Fe2Mn2BAs2 [I4/m, No. 87] | r2SCAN | modulus of rigidity: 70 GPa | Young's modulus E: 176 GPa
Pb4Au2Ca5 [Pbam, No. 55], (100) slab | r2SCAN | surface energy per unit area: 0.7 J/m^2
Cd4Ag15O20 [R3, No. 146] | r2SCAN | modulus of rigidity: 18 GPa | Young's modulus E: 52 GPa
InSr7 [Pnma, No. 62], (010) slab | RPBE | DFT-RPBE adsorption energy E_ads of N: -1.25 eV
GaRhNi8 [Cmmm, No. 65] | PBEsol | modulus of rigidity: 94 GPa | Young's modulus E: 247 GPa
Mo2SiSe4S2 [Pc, No. 7] | r2SCAN | cell volume per atom: 25 Å³ per atom
ordered In0.25Ga0.75Te [R3m, No. 160] | HSE06 | calculated E_g: 1.0 eV
TaFeRu2 [Fm-3m] | r2SCAN | ρ: 12.54 g/cm3 | decomposition energy ΔE_d (compound minus competing phases): -45 meV per atom | atomization energy per atom: 6.62 eV per atom | electronic DOS g(E_F): 0.24 per eV per atom
W7PbCa23PoO48 [P-1, No. 2] | r2SCAN | B_0: 129 GPa
Na3LiDy4Pd24O32 [Imm2] | HSE06 (remark: 4f levels left out) | calculated E_g: 0.5 eV
Cu5O6 [P-1, No. 2] | r²SCAN+U+rVV10 | maximum atomic magnetic moment μ_max: 0.66 Bohr magnetons | J_s: 0.00 T | energy of the lowest non-ferromagnetic order relative to the ferromagnetic state: -59 meV per magnetic atom
Bi2S3 [C2/m, No. 12] | r²SCAN+rVV10 | formation energy from the elements: -0.4 eV per atom; vs measured: Bi2S3 (Pnma): formation enthalpy -143.1 kJ/mol (298 K, tabulated standard enthalpy of formation)